{"formula": "TiTaCoAl5", "sg": "P4/mmm", "xc": "EAM (force field)", "elastic constant C11 [GPa]": 135.3, "elastic constant C12 [GPa]": 136.8, "elastic constant C13 [GPa]": 98.71, "elastic constant C33 [GPa]": 115.5, "elastic constant C44 [GPa]": 41.82}
{"formula": "CuBiS2", "sg": "P4/mmm", "xc": "PBE", "density of states within about 0.2 eV of the Fermi level [states/eV per atom]": 0.340, "mean Fermi velocity [10⁵ m/s]": 3.190}
{"formula": "vacancy-ordered double perovskite Rb2SnCl6", "sg": "Fm-3m", "xc": "PBEsol", "remark": "doubtful", "hole mass (harmonic mean over directions) [m_e]": 1.460}
{"formula": "CdPbSeTe", "sg": "R3m", "xc": "PET-OMAD-S (machine-learned potential)", "lowest optical phonon at the zone centre (negative if imaginary) [cm⁻¹]": 12.99}
{"formula": "GaAl6P7", "sg": "Cm", "case": "ε_biax = -3% in the (010) plane", "xc": "PBEsol", "volume [Å³ per atom]": 19.6}
{"formula": "Ga2NP", "sg": "R3m", "xc": "PBE+D3(BJ)", "volume [Å³ per atom]": 15.8}
{"formula": "RuPtCu2Al8", "sg": "C222", "case": "biaxially strained by -2.25% in the (001) plane, cell otherwise fixed", "xc": "LDA", "density of states within about 0.4 eV of the Fermi level [states/eV per atom]": 0.397, "energy relative to the unstrained cell [meV/atom]": 14.55, "mean in-plane stress, positive in tension [GPa]": -7.665}
{"formula": "MgMnF4", "sg": "Cmmm", "case": "uniaxially strained by +2% along [010]", "xc": "BLYP+U", "largest spin moment on one atom [μB]": 4.693}
{"formula": "selenium", "sg": "P3121", "lab value": "bulk modulus = 9.097 GPa", "xc": "r²SCAN", "remark": "doubtful: it relaxed to a cell whose proportions differ from the given one's by over 8%", "bulk modulus [GPa]": 14}
{"formula": "ScAlN2", "sg": "P4/mmm", "case": "biaxially strained by +1.6% in the (110) plane, cell otherwise fixed", "xc": "PBEsol", "mean distance to the nearest neighbour [Å]": 2.147, "shortest distance from Sc to its first shell of neighbours [Å]": 2.147, "longest distance from Sc to its first shell of neighbours [Å]": 2.192}
{"formula": "TiTaMo2", "sg": "P4/mmm", "xc": "PET-OMat-S (machine-learned potential)", "elastic constant C44 [GPa]": 7.65, "Poisson's ratio (Hill average)": 0.446, "longitudinal speed of sound in a polycrystal [km/s]": 4.496, "transverse speed of sound in a polycrystal [km/s]": 1.402, "elastic Debye temperature [K]": 187.2}
{"formula": "C11b niobium disilicide", "case": "ε_biax = -0.5% in the (001) plane", "lab value": "unstrained NbSi2 (P6222): band gap = 0 eV (a metal, no gap)", "xc": "LDA", "calculated band gap [eV]": 0.00}
{"formula": "PtPdFe2", "sg": "C2/m", "xc": "MACE-MPA-0 (machine-learned potential)", "volume [Å³ per atom]": 14.2}
{"formula": "21R-SiC", "sg": "R3m", "case": "-1.6% biaxial strain in the (0001) plane", "xc": "PBE", "strain normal to the (0001) plane [%]": 0.318}
{"formula": "delta-molybdenum mononitride", "sg": "P63mc", "case": "ε_biax = -1.2% in the (0001) plane", "xc": "r²SCAN", "density of states within about 0.4 eV of the Fermi level [states/eV per atom]": 0.392}
{"formula": "ZrCoGeSi", "sg": "Pm", "xc": "PBEsol", "density [g/cm³]": 6.881, "mean distance to the nearest neighbour [Å]": 2.422, "lattice constant a [Å]": 5.991, "lattice constant b [Å]": 2.966, "lattice constant c [Å]": 6.815, "β of the conventional cell [°]": 90.91}
{"formula": "RhCo", "sg": "R-3m", "case": "ε_biax = +3% in the (0001) plane", "xc": "r²SCAN", "net moment [μB per atom]": 1.47}
{"formula": "ZrWS4", "sg": "P-6m2", "xc": "rev-vdW-DF2", "volume [Å³ per atom]": 20.0}
{"formula": "In2AlAs2Sb", "sg": "I-4m2", "xc": "r²SCAN", "remark": "without LO-TO splitting", "top optical phonon [cm⁻¹]": 331}
{"formula": "TiWRuCu", "sg": "P4mm", "xc": "PBE", "calculated band gap [eV]": 0.00}
{"formula": "SnCdSeTe", "sg": "P4/mmm", "xc": "LDA", "elastic Debye temperature [K]": 224.5}
{"formula": "TaSbSe5", "sg": "I4mm", "xc": "PBEsol", "volume [Å³ per atom]": 44.6}
{"formula": "CuVSSe", "sg": "Pmm2", "case": "biaxially strained by +1% in the (001) plane, cell otherwise fixed", "xc": "PBEsol", "density of states within about 0.2 eV of the Fermi level [states/eV per atom]": 0.412, "mean Fermi velocity [10⁵ m/s]": 2.529, "spin polarisation near the Fermi level [%]": 99.91, "largest spin moment on one atom [μB]": 1.834, "energy relative to the unstrained cell [meV/atom]": 2.035, "mean in-plane stress, positive in tension [GPa]": 1.761}
{"formula": "BaSnHfZrO6", "sg": "R3m", "xc": "PBE", "density [g/cm³]": 6.868, "mean distance to the nearest neighbour [Å]": 2.169, "lattice constant a [Å]": 5.946, "lattice constant c [Å]": 14.73, "mean distance from the Ba site to its 3 nearest neighbours [Å]": 2.836}